1. PbZrO3 in P4mm, +1.5% biaxial strain in the (100) plane: CHGNet 0.3.0 (machine-learned potential) atomic volume 15.6 A^3/atom; vs experiment: unstrained PbZrO3 (Pbam): volume 14.25 Å³/atom (300 K, diffraction)
2. orthorhombic Sn2Cu3Au3 in Pmm2: vdW-DF-C09 atomic volume 16.6 A^3/atom
3. cubic Zr2SiN4 in Fd-3m: MACE-MPA-0 (machine-learned potential) atomic volume 11.9 A^3/atom
4. tetragonal TaYO4 in I-4m2: SevenNet-l3i5 (machine-learned potential) atomic volume 15.1 A^3/atom; vs experiment: TaYO4 (P2/c): volume 12.22 Å³/atom (diffraction)
5. NaMnVF6 in P42nm, -0.5% biaxial strain in the (001) plane: PBEsol atomic volume 12.7 A^3/atom
6. hexagonal AlTi3 in P63/mmc: MEAM (force field) atomic volume 17.0 A^3/atom; vs experiment: volume 16.72 Å³/atom (300 K, diffraction)
7. CuAu-ordered GaAlN2 in P-4m2, +3% biaxial strain in the (110) plane: PBEsol atomic volume 11.2 A^3/atom
8. w-BN in P63mc, -2.4% biaxial strain in the (0001) plane: non-SCC DFTB (tight binding) atomic volume 6.1 A^3/atom; vs experiment: unstrained BN (F-43m): volume 5.91 Å³/atom (diffraction)
9. orthorhombic InCuPI in I212121, (100) in-plane biaxial strain of +1.5%: LDA atomic volume 26.0 A^3/atom
10. orthorhombic BiSbS2I2 in Pmn21, +1% [100] uniaxial strain: SevenNet-0+D3(BJ) (machine-learned potential) atomic volume 29.5 A^3/atom
11. monoclinic WTaTiSi6 in P2, +1.5% [001] uniaxial strain: r2SCAN atomic volume 14.0 A^3/atom
12. tetragonal ordered Hf0.5Zr0.5O2 in I41/a: PBE atomic volume 11.4 A^3/atom
13. TiCoCu2 in P4mm, +1.5% biaxial strain in the (001) plane: PBE atomic volume 12.9 A^3/atom
14. rhombohedral ordered Hf0.5Zr0.25Ti0.25O2 in R3m, under 8 GPa: r2SCAN atomic volume 10.2 A^3/atom
15. monoclinic NiPt7GeSi7 in Pm, +2.4% [010] uniaxial strain: PBE atomic volume 15.3 A^3/atom
16. orthorhombic Fe2CS in Pmc21: PET-OMat-S (machine-learned potential) atomic volume 10.0 A^3/atom
17. monoclinic NiPtGeSi in P21: PBE atomic volume 14.4 A^3/atom
18. trigonal As3GaN4 in P3m1: optB88-vdW atomic volume 16.3 A^3/atom
19. trigonal ordered ZrSe0.5Te1.5 in P3m1: PBE+D3(BJ) atomic volume 28.1 A^3/atom
20. trigonal TaV in P-3m1: PBE atomic volume 16.5 A^3/atom
21. cubic Al2NiO4 in Fd-3m, +1.5% [110] uniaxial strain: PET-OMat-S (machine-learned potential) atomic volume 9.8 A^3/atom
22. orthorhombic HgCd2F6 in Immm, (100) in-plane biaxial strain of -1%: LDA atomic volume 12.7 A^3/atom
23. cubic SnZr3 in Fm-3m, +4.5% [111] uniaxial strain: r2SCAN atomic volume 22.6 A^3/atom; vs experiment: unstrained SnZr3 (Pm-3n): volume 22.31 Å³/atom (diffraction)
24. Ti4TaNb2Al9 in Pmmm: PET-OMat-S (machine-learned potential) atomic volume 16.4 A^3/atom
25. monoclinic Sn2Al2O7 in C2/m: MACE-MPA-0 (machine-learned potential) atomic volume 13.1 A^3/atom
26. V6PtPd in P4/mmm: PBE atomic volume 13.9 A^3/atom
27. 1T-SnSe2 in P-3m1: r²SCAN+rVV10 atomic volume 26.4 A^3/atom; vs experiment: volume 25.73 Å³/atom (diffraction)
28. hexagonal GaP: LDA atomic volume 19.6 A^3/atom; vs experiment: GaP (F-43m): volume 20.24 Å³/atom (diffraction)
29. HfNi2Si2 in I4/mmm, +2.4% biaxial strain in the (001) plane: PBE atomic volume 13.9 A^3/atom
30. tetragonal SbTe4 in P4/mcc: MACE-MPA-0 (machine-learned potential) atomic volume 34.2 A^3/atom
31. monoclinic ordered Zr0.25Ti0.75Si0.75Ge0.25 in Pm, (001) in-plane biaxial strain of -1.5%: PBE atomic volume 15.7 A^3/atom
32. tetragonal MnCuMg14O16 in P4/mmm, (001) in-plane biaxial strain of -1.6%: MACE-MPA-0 (machine-learned potential) atomic volume 9.6 A^3/atom